Compound & Symmetry & Case & Functional & Result & experiment \\
\hline
Sr$_{2}$NBr (strontium nitride bromide) & R3m & at the lattice parameters of Ca$_{2}$NBr & GW (G0W0@r²SCAN) & calculated band gap E$_{g}$ 2.97 eV & - \\
ZrHfSe$_{2}$Te$_{2}$ & P3m1 & - & rVV10 & mean atomic volume 28.7 Å3/atom & - \\
Pb3Mg2S3Se2 & R3m & - & GGA-PBEsol & calculated band gap E$_{g}$ 0.43 eV & - \\
3R-molybdenum(IV) selenide & - & +1.5% [11-20] uniaxial strain, lateral dimensions fixed & PET-OMAD-S+D3(BJ) (machine-learned potential) & min. optical phonon freq. at Γ (imag. as negative) 167.3 cm-1 & - \\
Cd$_{2}$MgO$_{3}$ & P-3m1 & - & PET-OMat-S (machine-learned potential) & mean atomic volume 12.3 Å3/atom & - \\
Hg$_{2}$Mg$_{2}$SSe$_{3}$ & P3m1 & - & HSE & min. optical phonon freq. at Γ (imag. as negative) 22.46 cm-1 & - \\
Bi$_{2}$Ca$_{3}$Ba$_{3}$SbH$_{3}$ & R32 & under an applied pressure of 8 GPa & MACE-MPA-0 (machine-learned potential) & mean atomic volume 24.7 Å3/atom & - \\
Sn$_{2}$GePb$_{2}$ & R-3m & - & HISS & calculated band gap E$_{g}$ 0.00 eV & - \\
Ag$_{3}$Au$_{2}$ & Immm & - & EAM (force field) & min. optical phonon freq. at Γ (imag. as negative) 47.63 cm-1 & - \\
CaNb$_{2}$O$_{6}$ (calcium metaniobate) & C2/m & - & LDA & mean atomic volume 13.4 Å3/atom & CaNb2O6 (Pbcn): volume = 12.41 Å³/atom (diffraction) \\
Ti$_{4}$CN$_{3}$ & I4/mmm & - & r²SCAN & D$_{calc}$ 5.288 g/cm³; average distance from each atom to its closest neighbor 2.107 Å; unit-cell edge length a 4.248 Å; unit-cell parameter c 8.542 Å; ⟨d⟩ from the Ti site to its 6 NNs 2.128 Å & - \\
Ti$_{4}$Si$_{3}$Ge & C2/m & - & LDA & electronic density of states near the Fermi level (within about 0.2 eV) 0.593 states/eV per atom & - \\